Q: What does LDA+U give for Cr3KO8 in #12 (ferromagnetic (010) sheets with alternating magnetization)?
A: The magnetization M is 0.00 μ_B/atom.

Task: estimate the rVV10 result for a sheet of Fe2AsI (+1% uniaxial strain in its plane, at right angles to a shortest lattice vector).
Answer: magnetization M 1.27 μ_B/atom

Task: estimate the r2SCAN meta-GGA result for Al2CoMn in #123 (+2.4% (110) biaxial strain, out-of-plane dimension fixed).
Answer: magnetization M 0.85 μ_B/atom

Q: What does DFT-LDA give for FeLi2Ni3O8 in #166 (ε_biax = +2.25% in the (0001) plane)?
A: The magnetization M is 0.01 μ_B/atom.

Task: estimate the r2SCAN meta-GGA result for In3CrMn2O9 in Cmcm.
Answer: magnetization M 0.73 μ_B/atom

Q: What does DFT-LDA give for Au2CoInSn2 in #71?
A: The magnetization M is 0.10 μ_B/atom.

Q: What does DFT (PBE) give for CoIr2RuSi4 in Pm (at 12 GPa)?
A: The magnetization M is 0.03 μ_B/atom.

Q: What does r2SCAN meta-GGA give for an atomically thin sheet of Br3Ti (uniaxial Δa/a0 = +1.5% at fixed transverse dimensions, with a the shortest lattice vector)?
A: The magnetization M is 0.25 μ_B/atom.

Task: estimate the DFT (PBE) result for Ga4Mn3Ni9 in #123 (ε_biax = +1.6% in the (001) plane).
Answer: magnetization M 0.85 μ_B/atom

Q: What does DFT (PBE) give for HfTiV2O8 in Pm (+2.4% biaxial strain in the (010) plane, other dimensions held)?
A: The magnetization M is 0.17 μ_B/atom.

Task: estimate the DFT (PBEsol) result for CrN3TiV in #164 (in the CrTiNbN3 lattice).
Answer: magnetization M 0.33 μ_B/atom

Task: estimate the DFT (PBE) result for Ge2MnNi2 in #63 (applied [010]–[100] shear of +3.6%).
Answer: magnetization M 0.74 μ_B/atom

Q: What does DFT (PBEsol) give for spinel CdCr2O4 (ferromagnetic (001) sheets with alternating magnetization)?
A: The magnetization M is 0.00 μ_B/atom.

Q: What does LAK give for SrLaFeTiO6 in F-43m?
A: The magnetization M is 0.23 μ_B/atom.

Q: What does r2SCAN meta-GGA give for Co2Mn2N in #123 (+2% (110) biaxial strain, out-of-plane dimension fixed)?
A: The magnetization M is 1.96 μ_B/atom.

Task: estimate the DFT (PBE) result for FeNiB2 in Imma (+4.5% biaxial strain in the (001) plane).
Answer: magnetization M 0.22 μ_B/atom

Q: What does optB88-vdW give for Mn3O4 in #43 (-2.4% uniaxial strain parallel to [001])?
A: The magnetization M is 0.00 μ_B/atom.
Experiment gives unstrained Mn3O4 (spinel) a saturation moment per atom of 0.264 μB.

Q: What does SCAN give for FeO in #225 (rock-salt (B1) input geometry)?
A: The magnetization M is 2.00 μ_B/atom.

Q: What does r2SCAN meta-GGA give for Ni2In-type GeMnNi (+3% uniaxial strain parallel to [1-100])?
A: The magnetization M is 1.23 μ_B/atom.

Q: What does vdW-DF-C09 give for Ge2V2Te5 in P-3m1 (P-3m1 order with 43% unlike pairs)?
A: The magnetization M is 0.48 μ_B/atom.

Q: What does DFT (PBE) give for CoRu in #8?
A: The magnetization M is 0.23 μ_B/atom.

Q: What does r2SCAN meta-GGA give for Heusler AlFe2Mn in #225 (in the MnFe2Si lattice)?
A: The magnetization M is 1.35 μ_B/atom.
Experiment gives unstrained AlFe2Mn (Fm-3m) a saturation moment per atom of 0.295 μB (spontaneous magnetisation).

Q: What does TPSS give for Cu3Mn in #65 (remark: not the ground state)?
A: The magnetization M is 0.91 μ_B/atom.

Q: What does optB88-vdW give for MnSi in #194 (input structure: wurtzite (B4))?
A: The magnetization M is 0.95 μ_B/atom.
Experimentally, MnSi (P213) has a saturation moment per atom of 0.2 μB (below Curie temperature).

Task: estimate the DFT (PBEsol) result for AsCo2Zn in #225.
Answer: magnetization M 0.32 μ_B/atom

Task: estimate the DFT (PBE) result for Cd2CuMgO4 in #156.
Answer: magnetization M 0.08 μ_B/atom

Task: estimate the DFT (PBEsol) result for Co9Cu5 in #156 (ε_biax = -0.8% in the (0001) plane).
Answer: magnetization M 1.01 μ_B/atom

Q: What does r2SCAN meta-GGA give for CdMn2O4 in Fddd?
A: The magnetization M is 0.00 μ_B/atom.

Q: What does r2SCAN meta-GGA give for PdRhCo4Pt2 in P2/m?
A: The magnetization M is 1.19 μ_B/atom.

Task: estimate the r2SCAN meta-GGA result for Bi3Mn2O14Sb3 in #166.
Answer: magnetization M 0.00 μ_B/atom

Q: What does DFT (PBE) give for K3Mo2Cl9 in P63/mmc (+1.2% biaxial strain in the (0001) plane)?
A: The magnetization M is 0.29 μ_B/atom.

Task: estimate the DFT (PBEsol) result for Ge2PbV in #156 (in the PbSiGe2 lattice).
Answer: magnetization M 0.07 μ_B/atom